Compound	Symmetry	Functional	Remark	Result	observed
MgCr2V2S8	Imm2	DFT (r2SCAN)	may be too low, without LO-TO splitting	highest phonon frequency ω_max 430 1/cm	-
matlockite-type CaHBr	-	r²SCAN+rVV10	-	highest phonon frequency ω_max 1136 1/cm; ω_LO,max at Γ 1136 1/cm; average phonon frequency ⟨ω⟩ 410 1/cm; Debye temperature Θ_D based on the mean phonon frequency ⟨ω⟩ 786 K; largest gap in the vibrational density of states (VDOS) 557 1/cm; zero-point vibrational energy 76.2 meV per atom	-
Ba4P2S	Fd-3m	r²SCAN+rVV10	-	highest phonon frequency ω_max 254 1/cm; ω_LO,max at Γ 254 1/cm; average phonon frequency ⟨ω⟩ 123 1/cm; Debye temperature Θ_D based on the mean phonon frequency ⟨ω⟩ 236 K; largest gap in the vibrational density of states (VDOS) 29 1/cm; zero-point vibrational energy 22.8 meV per atom	-
Sn4TeSe2S	P2/m	r²SCAN+rVV10	has imaginary modes; may be too low, without LO-TO splitting	highest phonon frequency ω_max 185 1/cm	-
LiNdP4N8	Pnma	DFT (r2SCAN)	-	highest phonon frequency ω_max 1266 1/cm; ω_LO,max at Γ 1266 1/cm; average phonon frequency ⟨ω⟩ 581 1/cm; Debye temperature Θ_D based on the mean phonon frequency ⟨ω⟩ 1115 K; largest gap in the vibrational density of states (VDOS) 13 1/cm; zero-point vibrational energy 108.1 meV per atom	-
K3Y2ScS6	C2/m	r²SCAN+rVV10	-	highest phonon frequency ω_max 342 1/cm; ω_LO,max at Γ 342 1/cm; average phonon frequency ⟨ω⟩ 187 1/cm; Debye temperature Θ_D based on the mean phonon frequency ⟨ω⟩ 359 K; largest gap in the vibrational density of states (VDOS) 0 1/cm; zero-point vibrational energy 34.8 meV per atom	-
Sn2Sb2Te4S	P-3m1	r²SCAN+rVV10	has imaginary modes; may be too low, without LO-TO splitting	highest phonon frequency ω_max 201 1/cm	-
C10H8Cl2MnN2	Pban	r²SCAN+rVV10	-	highest phonon frequency ω_max 3175 1/cm; average phonon frequency ⟨ω⟩ 1040 1/cm; Debye temperature Θ_D based on the mean phonon frequency ⟨ω⟩ 1994 K; largest gap in the vibrational density of states (VDOS) 1514 1/cm; zero-point vibrational energy 193.3 meV per atom; specific isochoric heat capacity c_v at T = 298 K 0.835 J g⁻¹ K⁻¹	-
Cs3NbSe4	Pnma	r²SCAN+rVV10	-	highest phonon frequency ω_max 338 1/cm; ω_LO,max at Γ 338 1/cm; average phonon frequency ⟨ω⟩ 109 1/cm; Debye temperature Θ_D based on the mean phonon frequency ⟨ω⟩ 208 K; largest gap in the vibrational density of states (VDOS) 133 1/cm; zero-point vibrational energy 20.2 meV per atom	-
Ga2SeS2	Cc	DFT (r2SCAN)	-	highest phonon frequency ω_max 422 1/cm; ω_LO,max at Γ 422 1/cm; average phonon frequency ⟨ω⟩ 204 1/cm; Debye temperature Θ_D based on the mean phonon frequency ⟨ω⟩ 391 K; largest gap in the vibrational density of states (VDOS) 28 1/cm; zero-point vibrational energy 37.9 meV per atom	-
WC-type MoN	P-6m2	DFT (r2SCAN)	-	highest phonon frequency ω_max 583 1/cm; average phonon frequency ⟨ω⟩ 323 1/cm; Debye temperature Θ_D based on the mean phonon frequency ⟨ω⟩ 620 K; largest gap in the vibrational density of states (VDOS) 0 1/cm; zero-point vibrational energy 60.1 meV per atom; specific isochoric heat capacity c_v at T = 298 K 0.365 J g⁻¹ K⁻¹	-
Sn(NH2)2F2	C2/m	r²SCAN+rVV10	-	highest phonon frequency ω_max 3514 1/cm; ω_LO,max at Γ 3514 1/cm; average phonon frequency ⟨ω⟩ 976 1/cm; Debye temperature Θ_D based on the mean phonon frequency ⟨ω⟩ 1872 K; largest gap in the vibrational density of states (VDOS) 1722 1/cm; zero-point vibrational energy 181.4 meV per atom	-
CuAl3As2Se2	P-4m2	DFT (r2SCAN)	-	highest phonon frequency ω_max 405 1/cm; ω_LO,max at Γ 405 1/cm; average phonon frequency ⟨ω⟩ 213 1/cm; Debye temperature Θ_D based on the mean phonon frequency ⟨ω⟩ 408 K; largest gap in the vibrational density of states (VDOS) 97 1/cm; zero-point vibrational energy 39.6 meV per atom	-
BaZrO3	Imma	DFT (r2SCAN)	-	highest phonon frequency ω_max 800 1/cm; average phonon frequency ⟨ω⟩ 279 1/cm; Debye temperature Θ_D based on the mean phonon frequency ⟨ω⟩ 536 K; largest gap in the vibrational density of states (VDOS) 139 1/cm; zero-point vibrational energy 51.9 meV per atom; specific isochoric heat capacity c_v at T = 298 K 0.377 J g⁻¹ K⁻¹	BaZrO3 (Pm-3m): Debye temperature 544 K (from elastic constants, ultrasonic pulse echo)
Cr2(PO4)I	P21/c	r²SCAN+U	-	highest phonon frequency ω_max 1269 1/cm; average phonon frequency ⟨ω⟩ 404 1/cm; Debye temperature Θ_D based on the mean phonon frequency ⟨ω⟩ 776 K; largest gap in the vibrational density of states (VDOS) 255 1/cm; zero-point vibrational energy 75.2 meV per atom; specific isochoric heat capacity c_v at T = 298 K 0.444 J g⁻¹ K⁻¹	-
SnP2Se3S3	R3	r²SCAN+rVV10	-	highest phonon frequency ω_max 571 1/cm; ω_LO,max at Γ 558 1/cm; average phonon frequency ⟨ω⟩ 225 1/cm; Debye temperature Θ_D based on the mean phonon frequency ⟨ω⟩ 432 K; largest gap in the vibrational density of states (VDOS) 68 1/cm; zero-point vibrational energy 41.9 meV per atom	-
double perovskite Ba2TmRuO6	-	DFT (r2SCAN)	-	highest phonon frequency ω_max 775 1/cm; average phonon frequency ⟨ω⟩ 293 1/cm; Debye temperature Θ_D based on the mean phonon frequency ⟨ω⟩ 563 K; largest gap in the vibrational density of states (VDOS) 103 1/cm; zero-point vibrational energy 54.6 meV per atom; specific isochoric heat capacity c_v at T = 298 K 0.320 J g⁻¹ K⁻¹	-
CsCl-type RuSi	Pm-3m	DFT (r2SCAN)	-	highest phonon frequency ω_max 489 1/cm; average phonon frequency ⟨ω⟩ 251 1/cm; Debye temperature Θ_D based on the mean phonon frequency ⟨ω⟩ 482 K; largest gap in the vibrational density of states (VDOS) 0 1/cm; zero-point vibrational energy 46.7 meV per atom; specific isochoric heat capacity c_v at T = 298 K 0.339 J g⁻¹ K⁻¹	-
V3Fe	Pm-3n	DFT (r2SCAN)	-	highest phonon frequency ω_max 351 1/cm; average phonon frequency ⟨ω⟩ 227 1/cm; Debye temperature Θ_D based on the mean phonon frequency ⟨ω⟩ 435 K; largest gap in the vibrational density of states (VDOS) 0 1/cm; zero-point vibrational energy 42.2 meV per atom; specific isochoric heat capacity c_v at T = 298 K 0.431 J g⁻¹ K⁻¹	-
YSbF8	P21/m	DFT (r2SCAN)	-	highest phonon frequency ω_max 722 1/cm; ω_LO,max at Γ 722 1/cm; average phonon frequency ⟨ω⟩ 299 1/cm; Debye temperature Θ_D based on the mean phonon frequency ⟨ω⟩ 574 K; largest gap in the vibrational density of states (VDOS) 89 1/cm; zero-point vibrational energy 55.6 meV per atom	-
LaFe4Al8	I4/mmm	DFT (r2SCAN)	-	highest phonon frequency ω_max 367 1/cm; average phonon frequency ⟨ω⟩ 236 1/cm; Debye temperature Θ_D based on the mean phonon frequency ⟨ω⟩ 452 K; largest gap in the vibrational density of states (VDOS) 0 1/cm; zero-point vibrational energy 43.8 meV per atom; specific isochoric heat capacity c_v at T = 298 K 0.500 J g⁻¹ K⁻¹	-
CaVF5	C2/c	r²SCAN+U	-	highest phonon frequency ω_max 697 1/cm; ω_LO,max at Γ 697 1/cm; average phonon frequency ⟨ω⟩ 282 1/cm; Debye temperature Θ_D based on the mean phonon frequency ⟨ω⟩ 542 K; largest gap in the vibrational density of states (VDOS) 0 1/cm; zero-point vibrational energy 52.5 meV per atom	-
K2MnSe2	Ibam	r²SCAN+rVV10	-	highest phonon frequency ω_max 244 1/cm; ω_LO,max at Γ 243 1/cm; average phonon frequency ⟨ω⟩ 126 1/cm; Debye temperature Θ_D based on the mean phonon frequency ⟨ω⟩ 242 K; largest gap in the vibrational density of states (VDOS) 0 1/cm; zero-point vibrational energy 23.4 meV per atom	-
Y2Rh6BC	Fm-3m	DFT (r2SCAN)	-	highest phonon frequency ω_max 628 1/cm; average phonon frequency ⟨ω⟩ 223 1/cm; Debye temperature Θ_D based on the mean phonon frequency ⟨ω⟩ 427 K; largest gap in the vibrational density of states (VDOS) 140 1/cm; zero-point vibrational energy 41.4 meV per atom; specific isochoric heat capacity c_v at T = 298 K 0.270 J g⁻¹ K⁻¹	-
chalcopyrite ZnSnAs2	I-42d	r²SCAN+rVV10	-	highest phonon frequency ω_max 253 1/cm; ω_LO,max at Γ 253 1/cm; average phonon frequency ⟨ω⟩ 159 1/cm; Debye temperature Θ_D based on the mean phonon frequency ⟨ω⟩ 305 K; largest gap in the vibrational density of states (VDOS) 0 1/cm; zero-point vibrational energy 29.6 meV per atom	Debye temperature 271 K (chalcopyrite)
FePdO4	I41md	r²SCAN+U	may be too low, without LO-TO splitting	highest phonon frequency ω_max 700 1/cm	-
CuFeCr4Se8	F-43m	DFT (r2SCAN)	may be too low, without LO-TO splitting	highest phonon frequency ω_max 285 1/cm	-
ZnRhF6	R-3	DFT (r2SCAN)	-	highest phonon frequency ω_max 665 1/cm; ω_LO,max at Γ 650 1/cm; average phonon frequency ⟨ω⟩ 284 1/cm; Debye temperature Θ_D based on the mean phonon frequency ⟨ω⟩ 545 K; largest gap in the vibrational density of states (VDOS) 35 1/cm; zero-point vibrational energy 52.9 meV per atom	-
PbSe2	I4/mcm	r²SCAN+rVV10	has imaginary modes; may be too low, without LO-TO splitting	highest phonon frequency ω_max 272 1/cm	-
Zn2Sc2O5	R3m	DFT (r2SCAN)	-	highest phonon frequency ω_max 796 1/cm; ω_LO,max at Γ 779 1/cm; average phonon frequency ⟨ω⟩ 338 1/cm; Debye temperature Θ_D based on the mean phonon frequency ⟨ω⟩ 647 K; largest gap in the vibrational density of states (VDOS) 0 1/cm; zero-point vibrational energy 62.8 meV per atom	-
CuNi2IrO6	R3	r²SCAN+U	may be too low, without LO-TO splitting	highest phonon frequency ω_max 637 1/cm	-
YPd	Cmcm	DFT (r2SCAN)	-	highest phonon frequency ω_max 176 1/cm; average phonon frequency ⟨ω⟩ 113 1/cm; Debye temperature Θ_D based on the mean phonon frequency ⟨ω⟩ 216 K; largest gap in the vibrational density of states (VDOS) 0 1/cm; zero-point vibrational energy 21.0 meV per atom; specific isochoric heat capacity c_v at T = 298 K 0.249 J g⁻¹ K⁻¹	-